Computed values

1. Al₆Mn [Cmcm], compare: mixture: RPBE V_RPBE 15.65 Å^3/atom, energy of formation E_f at the RPBE level -0.160 eV/atom, highest RPBE on-site magnetic moment 0.00 μ_B; vs lab value: formation enthalpy -86.65 kJ/mol
2. Ni2TiSn [Fm-3m], (110) surface: RPBE adsorption energy of OH calculated with the RPBE functional -1.11 eV, ΔE_Cl (RPBE) -1.86 eV, DFT-RPBE adsorption energy of atomic chlorine minus that of OH -0.744 eV
3. Mg₂₄NiTe₃₂Zn₇ [R3m]: DFT-HSE06 theoretical VBM–CBM gap 1.9 eV
4. AlB₄Cr₂V [Pmmm]: DFT-PBEsol V/N 9 Å^3/atom
5. Mg₂O₃Sr [Immm]: DFT-HSE06 theoretical minimum direct band gap 4.98 eV
6. Cu₂GeMgSe₄ [I4̄2m], (001) surface: r²SCAN+rVV10 electron affinity (semilocal DFT) 4.41 eV, ionization potential (semilocal DFT) 4.90 eV
7. Mg6VO8 [Fm-3m]: DFT-HSE06 theoretical minimum direct band gap 2.95 eV, ρ_calc 3.65 g/cc, energy above the convex hull of competing phases 36 meV per atom
8. alpha-boron oxide [P3₁21]: DD-RSH-CAM theoretical difference between the lowest direct and fundamental band gaps (E_dir − Eg) in DD-RSH-CAM 0.27 eV
9. Ag2MgSiTe4 [I-4]: DD-r²SCANH with spin-orbit coupling theoretical VBM–CBM gap 1.8 eV
10. GaInS₃ [Cmc2₁]: r²SCAN+rVV10 theoretical minimum direct band gap 2.36 eV; vs lab value: GaInS3 (P61): band gap 2.73 eV (imaging spectroscopic ellipsometry)
11. Co₄Ni₃ [P6₃/m]: DFT-PBEsol net magnetization 1.2 μB per atom
12. Al₂As₄Sr₃ [C2/c]: DFT-r2SCAN formation energy E_f of the most favorable swap defect between two different elements 3.44 eV
13. Ca₃Mo₂O₇ [Cmc2₁]: DFT-r2SCAN lowest zone-center optical phonon frequency 94 cm^-1
14. C₁₈OZr₁₉ [R3̄]: DFT-r2SCAN bulk modulus B 230 GPa
15. trigonal Cs3Sb2Br9 [P-3m1]: DFT-r2SCAN bulk modulus B 12 GPa; vs lab value: bulk modulus 13.1 GPa (trigonal layered halide perovskite, powder, high-pressure synchrotron XRD)
16. Cu₂O₃Sr [Cmmm]: r²SCAN+U (on a learned potential's structures, which DFT didn't relax again where its forces were small, with any size correction from that potential's own relaxations) (remark: here with no correction for the supercell's size) diffusion barrier of oxygen vacancies along the easiest route 0.51 eV